First-principles data

When hexagonal K6FeO4 (P63mc, hexagonal) is calculated with PBE+U, the largest spin moment on one atom is 4.130 μB.

When orthorhombic Mg2CoB2O6 (Pnnm, orthorhombic) is calculated with r2SCAN, the largest spin moment on one atom is 2.670 μB.

When rhombohedral AgCrS2 (R3m, rhombohedral) (+1% uniaxial strain along [0001]) is calculated with r²SCAN+rVV10, the largest spin moment on one atom is 3.037 μB. As measured, unstrained AgCrS2 (R3m) has an ordered moment of 2.66 μB (for Cr, 1.5 K, neutron powder diffraction).

When CsK3Cr2F12 (P-4m2) is calculated with r2SCAN, the largest spin moment on one atom is 1.950 μB.

When tetragonal GdAuAl3 (I4mm, tetragonal) is calculated with PBEsol, the largest spin moment on one atom is 6.797 μB.

When LiCoGe2O6 (C2/c) is calculated with PBE+U, the largest spin moment on one atom is 3.110 μB.

We ran PBE+U on Pb2FeB2O6 (P21/c) and found that its largest spin moment on one atom is 3.750 μB.

We ran PBE on monoclinic NaCu3F7 (C2/c, monoclinic) (-4.5% biaxial strain in the (010) plane, other dimensions held) (remark: doubtful: the cells may be in different spin or electronic states, so their differences needn't come from the stated change) and found that its largest spin moment on one atom is 0.686 μB and its energy relative to the unstrained cell is 33.65 meV/atom.

We ran PBE+U on orthorhombic Sr4CoNbO8 (Cmmm, orthorhombic) and found that its largest spin moment on one atom is 0.000 μB.

When cubic Cs4MgCo3F12 (Im-3m, cubic) is calculated with r2SCAN, the largest spin moment on one atom is 2.780 μB.

We ran LDA on ilmenite-type MnGeO3 (at 20 GPa) and found that its largest spin moment on one atom is 4.637 μB. Measurements on MnGeO3 (R-3) find an ordered moment of 4.6 μB (for Mn, at 4.2 K, by neutron diffraction, on a powder).

When orthorhombic Mn2SbNbO6 (Cmcm, orthorhombic) is calculated with PBE+U, the largest spin moment on one atom is 4.590 μB.

We ran PBE+U on hexagonal Ba2Sr2Ni3F14 (P-62m, hexagonal) and found that its largest spin moment on one atom is 1.840 μB.

When monoclinic Fe3Se4 (C2/m) (spins alternating (010) planes) is calculated with HSE06, the largest spin moment on one atom is 3.127 μB. Experiment gives Fe3Se4 (monoclinic, pseudo NiAs type, C2/m) an ordered moment of 2.27 μB (powder, for Fe, 4.2 K, Fe(2) site, 4(i), neutron diffraction).

We ran r2SCAN on cubic MnO2 (Fd-3m, cubic) and found that its largest spin moment on one atom is 2.929 μB. In the lab, MnO2 (P42/mnm) shows an ordered moment of 2.34 μB (for Mn).

When triclinic Na11Li3Ni2O9 (P1, triclinic) is calculated with r2SCAN, the largest spin moment on one atom is 1.640 μB.

When monoclinic Ce2Pt2CdPb (Cm, monoclinic) (+1.5% biaxial strain in the (001) plane) is calculated with PBE, the largest spin moment on one atom is 0.670 μB, the energy relative to the unstrained cell is 3.725 meV/atom and the mean in-plane stress, positive in tension is 1.607 GPa.

We ran PBE on cubic spinel CuRh2O4 (+1% biaxial strain in the (001) plane) and found that its largest spin moment on one atom is 0.167 μB. In the lab, unstrained CuRh2O4 (tetragonally distorted spinel, I41/amd) shows an ordered moment of 0.56 μB (powder, for Cu, 4 K, neutron scattering).

We ran LDA on tetragonal MnFe2Al (I4/mmm, tetragonal) (+0.75% biaxial strain in the (100) plane) and found that its largest spin moment on one atom is 2.055 μB.

When tetragonal Ba2FeNbO6 (P4/mmm, tetragonal) (at 7.5 GPa) is calculated with HSE03, the largest spin moment on one atom is 4.198 μB.

When Ti3VO6 (R3) is calculated with PBEsol, the largest spin moment on one atom is 1.577 μB.

When cubic CuCr2O4 (Fd-3m, cubic) is calculated with r2SCAN, the largest spin moment on one atom is 2.810 μB. In the lab, CuCr2O4 (Fddd) shows an ordered moment of 2.61 μB (for Cr, 2 K, neutron powder diffraction).

We ran PBEsol on CaFeSi2O6 (C2/c) (-2.25% uniaxial strain along [001], other dimensions held) and found that its largest spin moment on one atom is 3.580 μB, its energy relative to the unstrained cell is 4.285 meV/atom and its uniaxial stress, positive in tension is -5.182 GPa.

We ran r2SCAN on In2CrNiO6 (P21/c) and found that its largest spin moment on one atom is 2.310 μB.

When monoclinic Cs2MnFeF8 (P21/c, monoclinic) is calculated with PBE+U, the largest spin moment on one atom is 4.410 μB.

We ran PBE on cubic CuAlCr4S8 (F-43m, cubic) (+2% biaxial strain in the (111) plane) and found that its largest spin moment on one atom is 3.021 μB. Experiment gives unstrained CuAlCr4S8 (F-43m) an ordered moment of 2.2 μB (for Cr, 2 K, powder neutron diffraction).

When hexagonal Rb3FeNi2F9 (P63/mmc, hexagonal) is calculated with r2SCAN, the largest spin moment on one atom is 3.660 μB.

When monoclinic MnSe2O6 (P21/c, monoclinic) (-1.5% uniaxial strain along [001]) is calculated with r2SCAN, the largest spin moment on one atom is 2.817 μB, the energy relative to the unstrained cell is 0.580 meV/atom and the uniaxial stress, positive in tension is -0.740 GPa.

We ran PBE on RbNiCl3 (P63/mmc) and found that its largest spin moment on one atom is 1.457 μB. Experiment gives it an ordered moment of 1.3 μB (for Ni, neutron diffraction).

When Sb2Ni2Ga2O9 (Pbam) is calculated with r2SCAN, the largest spin moment on one atom is 1.360 μB.

When rokühnite (H4FeO2Cl2) is calculated with PBE, the largest spin moment on one atom is 3.689 μB.

When Fe2PtB2 (Cmcm) is calculated with PBE, the largest spin moment on one atom is 2.190 μB.